zircon-type scandium(III) phosphate (I4_1/amd, No. 141); DFT (PBE); lattice constant a 6.670 Å; length of lattice vector c 5.830 Å; ρ 3.584 g/cm^3; avg. NN distance r_NN 1.658 Å; shortest Sc–X distance (X in the first shell) 2.190 Å; longest Sc bond length in the first coordination shell 2.268 Å [measured: a = 6.573, c = 5.792 Å (powder X-ray diffraction), density = 3.7 g/cm³ (tetragonal)]